hexagonal molybdenum mononitride(11-20) slab [P6<sub>3</sub>/mmc], 5.7 Å thick film; PBE; work function: 3.98 eV; vs experimental value: MoN (phase not stated): work function 5.33 eV (capacitor top electrode material)
GeSb<sub>2</sub>Se<sub>4</sub>, substitutional Te impurity at the Se site (Te<sub>Se</sub>) (site 4 of 4) in a sheet, on 1 of 16 sublattice sites; rev-vdW-DF2 (remark: doubtful); electron affinity χ: 4.78 eV
MnP-type nickel germanide; SevenNet-0 (machine-learned potential); atomic volume: 13.6 Å³/atom; vs experimental value: volume 13.40 Å³/atom (diffraction)
monoclinic niobium ditelluride [C2/m]; MACE-MPA-0 (machine-learned potential); atomic volume: 27.6 Å³/atom; vs experimental value: volume 26.20 Å³/atom (diffraction)
triclinic Si<sub>2</sub>GeN<sub>4</sub> [P1], neutral Si-site vacancy (V<sub>Si</sub>) (site 8 of 8), 28-atom supercell; r2SCAN; net μ<sub>spin</sub> per cell: 4 Bohr magnetons; largest local spin magnetic moment μ<sub>spin</sub>: 0.650 Bohr magnetons
rhombohedral LaScY<sub>2</sub>O<sub>6</sub> [R3]; HSE06; calculated bandgap: 5.77 eV
orthorhombic Fe<sub>2</sub>W<sub>2</sub>Ni [Cmmm]; PET-OMat-S (machine-learned potential); θ<sub>D</sub> from elastic constants: 359.0 K
tetragonal Ag<sub>2</sub>InGaSe<sub>4</sub>(100) slab [I-4], 15.0 Å thick film; PBEsol; electron affinity χ: 5.29 eV
BaGa2As2 [P21/c], (010) surface, 4.9 Å film; HSE06@PBE; calculated minimum direct band gap: 1.022 eV
tetragonal LaCu<sub>2</sub>Ge<sub>2</sub> [I4/mmm], substitutional Si impurity at the Ge site (Si<sub>Ge</sub>), 10% Si-doped; r2SCAN; length of lattice vector a: 4.216 angstrom; c: 10.11 angstrom; average of the 5 shortest interatomic distances from the doping site: 2.397 angstrom; relative change in volume per atom: -0.621 %
InGaAl2O6 [R3]; SevenNet-l3i5 (machine-learned potential); K<sub>0</sub>: 193 GPa
rhombohedral cadmium(II) chloride [R-3m], ultrathin sheet, number of layers: 3; LDA; calculated bandgap: 3.33 eV; vs experimental value: bulk CdCl2 (R-3m): band gap 6.4 eV (single crystal, near-normal-incidence reflectance)
hexagonal chromium mononitride(11-20) slab [P-6m2], 9.4 Å thick film; PBE; γ<sub>surf</sub>: 2.55 J/m2
hexagonal ZrSiC<sub>2</sub>(11-20) slab [P6<sub>3</sub>mc], 8.2 Å thick film; PBE0@PBE; calculated bandgap: 2.33 eV
trigonal In<sub>2</sub>AlSb<sub>3</sub>(11-20) slab [P3m1], 6.8 Å thick film; PBEsol; electron affinity χ: 4.64 eV
monoclinic PtPdSi<sub>2</sub> [P2<sub>1</sub>/m], neutral Pt on the Pd site (Pt<sub>Pd</sub>), 32-atom host supercell, chemical potentials taken from the elemental phases; PET-OMAD-S (machine-learned potential); energy of formation: -0.21 eV